DFT results

SbP [P2<sub>1</sub>]
functional: LDA
highest Gamma-point phonon wavenumber of the calculated cell: 296.8 1/cm

ZrSSe [Imma], (110) surface plane, 5.3 Å thick
functional: PBE
ionization potential: 5.8 eV

ordered PtTe<sub>0.25</sub>S<sub>0.75</sub>Se [P3m1], bromine-on-selenium substitution (Br<sub>Se</sub>) (site 2 of 2), 1/12 substitution
functional: LAK
calculated occupied-unoccupied gap: 0.000 eV

ordered Sn<sub>0.5</sub>Ge<sub>0.5</sub>Se<sub>0.5</sub>Te<sub>0.5</sub> [R3m], (11-20) surface plane, 4.2 Å thick
functional: LDA
surface formation energy: 0.3 J/m²

ZrO2 [P42/nmc], (100) surface, 7.2 Å film
functional: PBEsol
ionization potential: 5.9 eV

Pd<sub>5</sub>Ni [P-3m1]
functional: r²SCAN
DOS near E<sub>F</sub> (about ±0.2 eV): 0.980 states/eV per atom
spin polarisation of the electronic states near the Fermi level: -52.31 %
highest spin moment of any atom: 1.164 μ_B

SnSi5 [P3m1], (11-20) surface, 4.0 Å film, hydrogen-capped
functional: PBEsol
electron affinity: 3.1 eV

wurtzite CdSe [P63mc], (10-10) surface, 7.5 Å film
functional: PBE
ionization potential: 5.6 eV
lab value: CdSe (P63mc): ionisation energy = 6.65 eV

WMoTe4 [C2/m], sheet, 1 layer
functional: HSE06@PBE
calculated bandgap energy: 1.6 eV

WSi<sub>3</sub>C<sub>4</sub> [P3m1], (11-20) surface plane, 4.7 Å thick
functional: r2SCAN+SOC
remark: doubtful: it includes the strain energy of another functional's geometry
surface formation energy: 2.5 J/m²

CdMnTe<sub>2</sub> [P-3m1], (10-10) surface plane, 7.3 Å thick
functional: PBE
remark: not the ground state
DOS near E<sub>F</sub> (about ±0.2 eV): 0.367 states/eV per atom
spin polarisation of the electronic states near the Fermi level: -15.22 %
highest spin moment of any atom: 4.140 μ_B

rhombohedral CdTiO<sub>3</sub>
functional: PBE
calculated bandgap energy: 3.1 eV
lab value: CdTiO3 (R-3): band gap = 4.0 eV (film, 151.04 nm, UV-Vis transmission)

PdTa<sub>2</sub>S<sub>3</sub>Se<sub>3</sub> [Cm]
functional: PBE+D3(BJ)
DOS near E<sub>F</sub> (about ±0.2 eV): 0.146 states/eV per atom

ordered Sn<sub>0.5</sub>Ge<sub>0.5</sub>O<sub>2</sub> [Pmn2<sub>1</sub>]
functional: PBEsol+D3(BJ)
remark: doubtful: it includes the strain energy of another functional's geometry
E<sub>form</sub>: -1.8 eV atom⁻¹

HfTi<sub>2</sub>N<sub>3</sub> [R32]
functional: PBE
net magnetization: 0.2 μB/atom

zinc-blende InAs [F-43m]
functional: PBE
lattice parameter a: 6.174 Å
lab value: a = 6.06 Å (unstrained)